Computed values

When GaAl2P3 in Cmcm is calculated with PET-OMat-S (machine-learned potential), the E_form is -0.26 eV atom⁻¹.
We ran DFT-r2SCAN on gadolinium sesquioxide (Gd2O3) in P-4m2 and found that its elastic stiffness constant C44 is 27.95 GPa, its largest local magnetic moment (spin contribution) is 6.747 μ_B, its isotropic Poisson ratio (VRH) is 0.316, its vL (polycrystal) is 4.851 km/s, its shear sound speed (polycrystalline) is 2.517 km/s and its elastic Debye temperature θD is 330.7 K. Experimentally, Gd2O3 (C2/m) has a Debye temperature of 362 K (polycrystal, from elastic constants, sonic resonance). Experimentally, Gd2O3 (cubic, Ia-3) has a Poisson's ratio of 0.276 (293 K).